[PBEsol] AlB2-type ScB2 [P6/mmm]: atomic volume = 9.9 Å³ per atom [measured: volume 10.08 Å³/atom (diffraction)]
[PBE] SnBi2Te4 [I-4m2], at 3 GPa: a-axis length = 6.190 Å, lattice parameter c = 12.22 Å, mass density = 7.426 g/cm^3, average nearest-neighbor distance ⟨d_NN⟩ = 3.068 Å, smallest first-neighbour distance of bismuth = 3.072 Å, d_max from Bi to its first coordination shell = 3.152 Å [measured: SnBi2Te4 (trigonal, R-3m) at ambient pressure: density 7.49 g/cm³ (calculated from lattice parameters)]
[PBE+D4] tetragonal ordered ZnSe0.5Te0.5 [P-4m2, no. 115]: computed lowest direct bandgap = 0.983 eV [measured: ZnSe0.5Te0.5 (alloy, F-43m): band gap 2.12 eV]
[PBEsol] tetragonal CuNiPtMo9 [P4mm, no. 99]: atomic volume = 14.5 Å³ per atom
[MACE-MPA-0 (machine-learned potential)] rhombohedral AsMn2SbO6 [R3m, no. 160]: atomic volume = 13.5 Å³ per atom
[r2SCAN] orthorhombic GaCoAg2F7 [Imma, no. 74]: net spin moment = 0.00 μ_B/atom
[MS2] BiSb3Se6, 2D sheet: computed lowest direct bandgap = 0.976 eV
[r2SCAN] monoclinic ordered MgTe0.75S0.25 [Cm, no. 8]: average nearest-neighbor distance at the 4-coordinate Mg site = 2.714 Å
[SCAN] Ti2Ni2GeSi [P21/m], -0.5% biaxial strain in the (010) plane (remark: doubtful: the average over energy may be far from the value at the Fermi level itself, and can even change the other way): electronic density of states near the Fermi level (within about 0.4 eV) = 0.486 states/eV per atom
[r²SCAN+rVV10] α-tin monoselenide [Pnma, no. 62]: atomic volume = 27.3 Å³ per atom [measured: SnSe (Fm-3m): volume 27.27 Å³/atom (diffraction)]
[WC] orthorhombic Ru2AlKO6 [Imm2, no. 44] (remark: doubtful: the average over energy may be far from the value at the Fermi level itself, and can even change the other way): electronic density of states near the Fermi level (within about 0.2 eV) = 0.608 states/eV per atom
[MACE-MPA-0 (machine-learned potential)] orthorhombic titanium monosilicide [Cmmm, no. 65], under uniaxial strain of -3.6% in the [001] direction: atomic volume = 14.5 Å³ per atom
[PBE] orthorhombic GaInPAs [Pmm2, no. 25], under uniaxial strain of +2.4% in the [010] direction: E(ε) − E(0) = 3.745 meV atom⁻¹, uniaxial tensile stress (negative in compression) = 2.028 GPa
[MACE-MPA-0 (machine-learned potential)] rhombohedral Fe2BiAlO6 [R3, no. 146]: elastic tensor component C44 = 54.91 GPa, Poisson's ratio (Voigt–Reuss–Hill average) = 0.328, longitudinal sound speed in the polycrystalline material = 6.068 km/s, transverse acoustic velocity v_T in polycrystalline form = 3.072 km/s, Θ_D (elastic) = 454.3 K
[PBE] orthorhombic ordered Si0.5Ge0.5 [Pnma, no. 62], under uniaxial strain of +2% in the [010] direction: E(ε) − E(0) = 3.862 meV atom⁻¹, uniaxial tensile stress (negative in compression) = 2.780 GPa
[PBEsol] SiGe5 [I-4m2], at 3 GPa: lowest q = 0 optical phonon frequency ν_opt (minus sign if imaginary) = 66.97 1/cm